DFT results

We ran TASK on Ge4F4I3Br (Cm) and found that its calculated band gap is 3.6 eV.
We ran MS1 on Gd2Rh6BC (Fm-3m) and found that its net magnetic moment is 1.4 μB per atom.
When ZrZnGa (F-43m) is calculated with vdW-DF-cx, the volume is 18 Å³ per atom.
We ran HSE06 on Zr2InN MAX phase ((11-20) in-plane biaxial strain of +2%) and found that its density of states within about 0.2 eV of the Fermi level is 0.349 states/eV per atom, its energy relative to the unstrained cell is 12.41 meV/atom and its mean in-plane stress, positive in tension is 5.567 GPa.
We ran PBEsol on Ta2NiIrPt2Zn2 (C222) ((001) in-plane biaxial strain of +1.6%) and found that its volume is 15 Å³ per atom.
We ran r2SCAN on LaCoH6 (R-3m) (-1.5% biaxial strain in the (0001) plane) and found that its lowest optical phonon at the zone centre (negative if imaginary) is 107.0 cm⁻¹, its mean electronic relative permittivity is 6.537, its long-wavelength refractive index (mean over directions) is 2.557 and its birefringence (extraordinary less ordinary index) is 0.052.
We ran r2SCAN on SiIn (Amm2) and found that its calculated band gap is 0.0 eV.
When Cu3SbS4 (I-42m) (at the lattice parameters of Cu3SbSe4) is calculated with r2SCAN, the mean distance to the nearest neighbour is 2.434 Å and the mean distance from the S site to its 4 nearest neighbours is 2.451 Å.
We ran r2SCAN on SrHSBr (P63mc) and found that its volume is 28 Å³ per atom.
We ran r2SCAN on Sc3In3GaN7 (R3m) ((0001) in-plane biaxial strain of +1%) and found that its lattice constant a is 3.240 Å, its lattice constant c is 54.55 Å, its density is 6.501 g/cm³, its mean distance to the nearest neighbour is 2.261 Å, its shortest distance from Ga to its first shell of neighbours is 2.200 Å and its longest distance from Ga to its first shell of neighbours is 2.203 Å.
In the lab, BBr3 (P63/m) at ambient pressure shows a volume of 30.65 Å³/atom (diffraction). We ran vdW-DF-cx on BBr3 (P63/m) (under 4 GPa pressure) and found that its volume is 23 Å³ per atom.
We ran LDA on MgInZr8Cu2 (I4/mmm) and found that its formation energy is -0.2 eV per atom.
Experimentally, SiC (α, P63mc) has a band gap of 3.03 eV (0 K, indirect). We ran r2SCAN on SiC (Imm2) and found that its calculated band gap is 0.5 eV.
When Sc2O2Se (P-3m1) is calculated with PBEsol, the elastic Debye temperature is 545.7 K.
When Pb3CdTe4 (Pmmm) (+2% biaxial strain in the (001) plane, other dimensions held) is calculated with PBEsol, the energy relative to the unstrained cell is 8.304 meV/atom and the mean in-plane stress, positive in tension is 1.986 GPa.
We ran LDA on Cs2MgBr4 (I4/mmm) and found that its hole mass (harmonic mean over directions) is 1.179 m_e.